Ni5SiAs (P4/mmm), -1% uniaxial strain along [001]
functional: r2SCAN
volume: 12 Å³ per atom

Ba2Sr2InGa3Al4 (I4mm)
functional: PBEsol
longitudinal speed of sound in a polycrystal: 3.876 km/s
transverse speed of sound in a polycrystal: 2.351 km/s
elastic Debye temperature: 259.6 K

cubic Li3Ga (Fm-3m)
functional: HSE06
volume: 16 Å³ per atom

orthorhombic titanium trisulfide (Cmcm), +0.75% biaxial strain in the (010) plane
functional: GFN1-xTB (tight binding)
remark: doubtful: it relaxed to a cell whose proportions differ from the given one's by over 8%
volume: 16 Å³ per atom
measured: unstrained TiS3 (P21/m): volume 18.12 Å³/atom (293 K, diffraction)